First-principles data

With r²SCAN+rVV10, we obtain for HPt10Sr2 (Cmmm, #65) a highest plasma frequency of 5.10 eV and a ratio of the highest to the middle plasma frequency of 1.2.

With r²SCAN, we obtain for K2Mn2SbP (P4mm) a largest atomic moment of 4.05 μB, a magnetisation of 0.00 T and a lead of parallel spins over the best other order of -348 meV per magnetic atom.

With G0W0@r²SCAN, we obtain for GeSe (Cmc21) (start: r²SCAN) a least direct gap by G0W0 from r2SCAN of 1.00 eV and an excess of the least direct gap over the band gap by G0W0 from r2SCAN of 0.00 eV. When GeSe (Pnma) is measured, the smallest direct gap is 1.15 eV (single crystal, room-temperature absorption).

Calculations on HfMgN2 (I4_1/amd, #141) with HSE06 yield a computed band gap of 1.76 eV.

Calculations on Na6BiTeF (Cmcm) with r²SCAN, of the electrons alone, at long wavelengths yield a refractive index of 2.442 and a birefringence of 0.008.

With HSE06, we obtain for Pb2(NO3)F3 (Cm) a computed least direct gap of 4.46 eV.

With r²SCAN+D4, we obtain for LaSbTe (P4/nmm, #129) a computed band gap of 0.00 eV.

With r²SCAN+D4, we obtain for Li3Rh (P6/mmm) an energy of formation of -0.02 eV/atom.